Calculated properties

Calculations on Hf3Zr3Si2O16 (C2) with PBEsol (remark: doubtful: it includes the strain energy of another functional's geometry) yield a formation energy of -3.4 eV atom⁻¹.
With MACE-MPA-0 (machine-learned potential), we obtain for monoclinic Li8SrCaB4O12 (P2/m) a formation energy of -2.6 eV atom⁻¹.
With SevenNet-0 (machine-learned potential), we obtain for FeNi3Si2 (P-3m1) a formation energy of -0.5 eV atom⁻¹.
With r2SCAN, we obtain for rhombohedral Nb5C2Ge2Sn (R3m) a formation energy of 0.2 eV atom⁻¹.
With PET-OMAD-S (machine-learned potential), we obtain for hexagonal BaScIr6Si4 (P6/mmm) a formation energy of -0.7 eV atom⁻¹.
Calculations on ilmenite-type zinc metastannate with revPBE (remark: doubtful: it includes the strain energy of another functional's geometry) yield a formation energy of -1.3 eV atom⁻¹.
With PET-OMat-S (machine-learned potential), we obtain for rhombohedral AgCo (R-3m) a formation energy of 0.4 eV atom⁻¹.
With PBEsol, we obtain for tetragonal Ni2In2SnSb (P-4m2) a formation energy of -0.2 eV atom⁻¹.
Calculations on hexagonal GST-147 with MACE-MPA-0 (machine-learned potential) (remark: doubtful: it includes the strain energy of another functional's geometry) yield a formation energy of -0.2 eV atom⁻¹. As measured, GeSb4Te7 (P-3m1) has a formation enthalpy of -135.32 kJ/mol, or -0.11687 eV/atom (layered tetradymite-like, 298 K, silver-saturated, extrapolated from 455-505 K, EMF of galvanic cells).
With SCAN, we obtain for rhombohedral Sc2InAlN4 (R-3m) (remark: doubtful: it includes the strain energy of another functional's geometry) a formation energy of -1.4 eV atom⁻¹.
Calculations on CrS2 (Fd-3m) (started as R-3m) with rev-vdW-DF2 yield a formation energy of -0.7 eV atom⁻¹.
Calculations on trigonal ScCuTe2 (P3m1) with SevenNet-l3i5 (machine-learned potential) yield a formation energy of -0.8 eV atom⁻¹.
Calculations on tetragonal Ba2FeNbO6 (barium iron niobate) (P4/mmm) with LDA (remark: doubtful: it includes the strain energy of another functional's geometry) yield a formation energy of -2.8 eV atom⁻¹.
With LDA, we obtain for rhombohedral ZnMnSSe (R3m) (remark: not the ground state; doubtful: it includes the strain energy of another functional's geometry) a formation energy of -0.3 eV atom⁻¹.
With PBE, we obtain for tistarite (titanium(III) oxide) a formation energy of -2.9 eV atom⁻¹. In experiments on it, the formation enthalpy is -1521 kJ/mol (298 K, Kubaschewski thermochemical tables).
Calculations on tetragonal NbAs2 (niobium diarsenide) (I4/mmm) with PBE+D3(BJ) yield a formation energy of -0.5 eV atom⁻¹.
Calculations on monoclinic Ta3Nb3CN5 (Cm) with PET-OMAD-S (machine-learned potential) yield a formation energy of -1.2 eV atom⁻¹.
With PBEsol, we obtain for orthorhombic Au2AgSb (Amm2) a formation energy of 0.0 eV atom⁻¹.
Calculations on cubic CuCoAl2 (Fm-3m) with r2SCAN yield a formation energy of -0.3 eV atom⁻¹.
With PBE+U, we obtain for cubic double perovskite strontium chromium rhenium oxide a formation energy of -2.7 eV atom⁻¹.
Calculations on rhombohedral SnSiO4 (R-3m) with LDA (remark: doubtful: it includes the strain energy of another functional's geometry) yield a formation energy of -2.2 eV atom⁻¹.
With PET-MAD-S 1.6 (machine-learned potential), we obtain for orthorhombic SnHg2S3 (Immm) a formation energy of -0.2 eV atom⁻¹.
Calculations on rhombohedral MgZnSn2O6 (R3) with PBEsol yield a formation energy of -1.9 eV atom⁻¹.
With PBE, we obtain for TiTaSi4 (F222) (remark: doubtful: it includes the strain energy of another functional's geometry) a formation energy of -0.5 eV atom⁻¹.